First-principles data

Q: What does RPBE give for IrPtNi2Si4 in Pm (+1.2% isotropic strain within the (100) plane)?
A: The calculated band gap is 0.00 eV.

Q: What does DFT (LDA) give for AuYO2 in P4mm (on the lattice of AuInO2)?
A: The calculated band gap is 0.00 eV.

Q: What does DFT-HSE06 give for B2NP in Cm (uniaxial strain ε = +2.4% along [001])?
A: The calculated band gap is 0.00 eV.

Q: What does LDA (VWN) give for Mn5Ga3Al2 in C2/m (ferromagnetically ordered)?
A: The calculated band gap is 0.00 eV.

Task: estimate the DFT (LDA) result for CuPt-ordered In2SbAs in R3m.
Answer: calculated band gap 0.00 eV
When InAs0.50Sb0.50 (alloy, zinc blende, F-43m) is measured, the band gap is 0.11 eV (film, 5 K, magneto-infrared transmission).

Task: estimate the DFT-HSE06 result for BAlAsBi in P3m1 (on the lattice of BAlAsSb).
Answer: calculated band gap 0.00 eV

Task: estimate the WC result for MoOS in P4/nmm.
Answer: calculated band gap 0.00 eV

Task: estimate the DFT-PBE result for B2 CoFe (-2% isotropic strain within the (001) plane).
Answer: calculated band gap 0.00 eV
Measurements on unstrained CoFe (phase not stated) find a band gap of 0 eV (metallic, no gap).

Task: estimate the PBE0@PBE result for HfSn3O8 in P2/m ((001) biaxial strain, ε_∥ = +2.4%, ε_⊥ = 0).
Answer: calculated band gap 3.54 eV

Q: What does r2SCAN+D3(BJ) give for ZrCl4 (zirconium(IV) chloride) in P2/c (1.5 GPa)?
A: The calculated band gap is 3.77 eV.

Q: What does DFT-PBE give for MgHfAs2 in R-3m?
A: The calculated band gap is 0.00 eV.

Task: estimate the PBE+D3(BJ) result for ReVS3Se in P3m1.
Answer: calculated band gap 0.00 eV

Task: estimate the HSE06@PBE result for Zn2SSe in P-4m2 ((001) biaxial strain, ε_∥ = +2%, ε_⊥ = 0).
Answer: calculated band gap 2.35 eV

Q: What does r2SCAN+D3(BJ) give for CuSnO2 in P4mm ((001) biaxial strain, ε_∥ = -3.6%, ε_⊥ = 0) (remark: doubtful: it relaxed to a cell whose proportions differ from the given one's by over 8%)?
A: The calculated band gap is 0.00 eV.

Task: estimate the DFT (LDA) result for SnZnO2 in P4mm.
Answer: calculated band gap 1.39 eV

Task: estimate the PBE0@PBE result for In2GaN3 in P-3m1 (+2.25% biaxial strain in the (10-10) plane, other dimensions held).
Answer: calculated band gap 1.82 eV

Task: estimate the DFT (LDA) result for Hf4ZrN5 in I4/mmm (+2% isotropic strain within the (001) plane).
Answer: calculated band gap 0.00 eV

Q: What does HSE06@PBE give for Cd4S3Se in P3m1?
A: The calculated band gap is 1.50 eV.

Task: estimate the PBE0@PBE result for InGaPAs in R3m (+1.5% biaxial strain in the (0001) plane) (remark: doubtful: a single step from semilocal orbitals may not be sound here).
Answer: calculated band gap 0.73 eV

Q: What does AM05 give for Mg2SiO4 in Fd-3m?
A: The calculated band gap is 4.86 eV.
When Mg2SiO4 (forsterite, Pnma) is measured, the band gap is 8.7 eV (300 K, normal-incidence specular reflectance).

Q: What does PBEsol0 give for LaBiSc2O6 in P-3m1 (lattice fixed to that of LaYSc2O6)?
A: The calculated band gap is 3.01 eV.

Task: estimate the HSE06@PBE result for MgI2 in R-3m.
Answer: calculated band gap 4.18 eV

Task: estimate the GFN1-xTB (tight binding) result for WMoS4 in P-6m2 (remark: doubtful: it relaxed to a cell whose proportions differ from the given one's by over 8%).
Answer: calculated band gap 0.93 eV
As measured, WMoS4 (alloy, P63/mmc) has a band gap of 1.4 eV (photoluminescence at ambient conditions).

Q: What does DFT-PBEsol give for HfTiV2N4 in P2/m (+3% isotropic strain within the (001) plane)?
A: The calculated band gap is 0.00 eV.

Q: What does DFT-r2SCAN give for LiHAs2O6 in R32?
A: The calculated band gap is 1.32 eV.

Task: estimate the PBE+D3(BJ) result for Zn2Hg2Se3Te in Pm (uniaxial strain ε = +2.4% along [100]).
Answer: calculated band gap 0.00 eV

Q: What does DFT-r2SCAN give for Pb2TiSnO6 in P4/mmm (at 2.5 GPa)?
A: The calculated band gap is 2.20 eV.

Task: estimate the DFT-HSE06 result for a two-dimensional crystal of NiSBr.
Answer: calculated band gap 0.00 eV

Task: estimate the PBEsol+D3(BJ) result for Ga4TeSe3 in P3m1 (-2.25% uniaxial strain along [1-100], other dimensions held).
Answer: calculated band gap 0.32 eV

Task: estimate the DFT-r2SCAN result for SrSnO3 (strontium tin oxide) in Imma (2.5 GPa).
Answer: calculated band gap 2.69 eV
As measured, SrSnO3 (orthorhombic perovskite, Pnma) at ambient pressure has a band gap of 4.27 eV (indirect).

Q: What does HSE06+D3(BJ) give for ZnIn4SiN6 in Cm?
A: The calculated band gap is 1.11 eV.

Q: What does rev-vdW-DF2 give for W2Se3S in R3m?
A: The calculated band gap is 0.97 eV.